First-principles data

Compound	Space group	Method	Calculated E_gap [eV]	expt.
Sn₂Pd₆Ge	P6̄2m	HSE06	0.00	-
MoLiCsBr₆	C2	HSE06	1.31	-
Cu₂PbRb₃F₉	P3̄m1	HSE06	2.61	-
Cd₂OsH₆	Fm3̄m	HSE06	3.66	-
C₁₂H₁₆Br₂CuN₄O₄	P2₁/c	HSE06	3.94	-
MoNb₃Ti	Cm	r²SCAN	0.00	-
Pt₃ZnO₈	R3̄m	r2SCAN+rVV10	0.00	-
melilite-type ZnCa₂Ge₂O₇	-	GW (G0W0@r2SCAN)	5.97	-
GaRh₂Ta₂Sb	I4̄2d	HSE06	1.34	-
Ba2SrF6	Immm	GW (G0W0@r2SCAN)	10.55	-
NpNF	Pmmn	r²SCAN	0.31	-
sulvanite-type copper tantalum selenide	-	HSE06	2.47	band gap = 2.36 eV (powder, optical measurement)